Computed values

With HSE06 hybrid DFT, we obtain for Pr2Ti2O5S2 (I4/mmm) a density of 5.01 g/cm³ and an energy above competing phases of -17 meV/atom. Calculations on triclinic Rb2GeSe3 (P-1, no. 2) with r2SCAN meta-GGA yield a computed least direct gap of 2.03 eV. Calculations on Li2Ga2GeS6 (Fdd2) with r2SCAN meta-GGA yield a net magnetic moment of 0.00 μB per atom. Calculations on a (012)-oriented orthorhombic Ga9Ni2Y3 surface (Immm, no. 71) (non-spin-polarized) with r2SCAN meta-GGA yield a work function of 3.84 eV. Calculations on orthorhombic In3Bi2S7 (Cmc21, no. 36) with r2SCAN+rVV10 yield a formation energy of -0.53 eV per atom. With r2SCAN meta-GGA, we obtain for a (131)-oriented orthorhombic Ga3ZnZr3 surface (Cmcm, no. 63) a surface energy of 1.77 J/m². Calculations on a neutral Fe monovacancy (VFe) in tetragonal Pd6CoFe (P4/mmm, no. 123) (Fe-rich growth conditions) with r2SCAN meta-GGA yield a formation energy of 1.56 eV. Calculations on a (110)-oriented cubic Tc2WSi surface (Fm-3m, no. 225) with r2SCAN meta-GGA yield a surface energy of 2.76 J/m². With the study of doping limits (r2SCAN+rVV10, against HSE06's band edges), we obtain for tetragonal Zn2TeS (I-42d, no. 122) a p-type doping limit above the valence-band top of -0.43 eV, a n-type doping limit below the conduction-band bottom of 0.33 eV and a lower doping limit of -0.43 eV. Calculations on ZnInON (Pca21) with r2SCAN meta-GGA yield a volume of 13.7 Å³ per atom. With r2SCANh, we obtain for monoclinic SnAl6Ga16In8SiO48 (C2, no. 5) (non-spin-polarized) a volume of 11.1 Å³ per atom. With RPBE, we obtain for a (101)-oriented orthorhombic InPdSr surface (Pnma, no. 62) an adsorption energy of S by RPBE of -1.85 eV. With r2SCAN+rVV10, we obtain for a (023)-oriented orthorhombic Sc4SiS2 surface (Cmcm, no. 63) a surface energy of 1.27 J/m². With vdW-DF-cx, we obtain for monoclinic Sb4P3O16Se (Cm, no. 8) (remark: the magnetic order is undecided) a largest atomic moment of 0.35 μB and a magnetisation of 0.03 T. Calculations on monoclinic CdCuAgSiS4 (Pc, no. 7) with r2SCAN meta-GGA yield a formation energy of -0.61 eV per atom. With HSE06 hybrid DFT, we obtain for hexagonal Ti3Zn2O8 (P63mc, no. 186) (remark: or more) an electron mass in HSE06, in the heaviest direction of 50 mₑ. With r2SCAN+rVV10, we obtain for La3Ni4P4 (Immm) a bulk modulus of 125 GPa. With r2SCAN+rVV10, against HSE06's band edges, we obtain for Zn incorporated on the In sublattice (ZnIn) in CuAu-I AlInAs2 a defect's acceptor level, above the valence-band top of 0.06 eV and a defect's deepest level, from the nearer band edge of 0.06 eV. With HSE06 hybrid DFT, we obtain for Ag3Hg2In3Te8 (P-4) a computed band gap of 0.52 eV. With the study of a defect (r2SCAN+rVV10, against HSE06's band edges), we obtain for interstitial Co (Co_i) in tetragonal AlHg2AgSe4 (I-42m, no. 121) a defect's formation energy in mid-gap, under the growth that favours it of 0.54 eV and an interstitial's formation energy in mid-gap, from its element of 0.40 eV. Calculations on BaTiO3 (Amm2) with G0W0 with spin-orbit coupling yield a computed band gap of 3.88 eV. When BaTiO3 (P4mm) is measured, the band gap is 3.3 eV (n-type). With HSE06 hybrid DFT, we obtain for orthorhombic LaBaTe4 (Pmma, no. 51) a computed band gap of 0.00 eV. With HSE06 hybrid DFT, we obtain for Gd4Ga2O9 (P21/c) a computed band gap of 5.23 eV. With r2SCAN+rVV10, we obtain for rhombohedral Sb2Te3 (R-3m, no. 166) a volume of 33.0 Å³ per atom. In experiments on it, the volume is 31.97 Å³/atom (302 K, diffraction). With r2SCAN+rVV10, we obtain for monoclinic AuTlTe3 (C2/c, no. 15) a formation energy of -0.13 eV per atom. Calculations on tetragonal BiCa2 (I4/mmm, no. 139) with r2SCAN+rVV10 yield a formation energy of -0.94 eV per atom. Calculations on hexagonal SnAgLu (P-62m, no. 189) with r2SCAN meta-GGA yield a shear modulus of 44 GPa and a Young's modulus of 112 GPa. Calculations on an O monovacancy (VO) in orthorhombic HfCa2O4 (Pbam, no. 55) with r2SCAN, against HSE06's band edges yield a defect's deepest level, from the nearer band edge of 2.31 eV. With r2SCAN meta-GGA, we obtain for a (01-12)-oriented trigonal Nb2ZrC3 surface (P-3m1, no. 164) a work function of 3.46 eV. With r2SCAN meta-GGA, we obtain for hexagonal Sn3Ti5O (P63/mcm, no. 193) a shear modulus of 69 GPa and a Young's modulus of 177 GPa. With r2SCAN+rVV10, we obtain for a (211)-oriented tetragonal LuB4 surface (P4/mbm, no. 127) a surface energy of 2.29 J/m². With r2SCAN (on a learned potential's structures, which DFT didn't relax again where its forces were small, with any size correction from that potential's own relaxations), we obtain for rhombohedral V2Ca2BaO8 (R-3, no. 148) (ion: H, by: interstitial, directions: 3) a migration barrier for interstitial H in all three directions of 0.516 eV.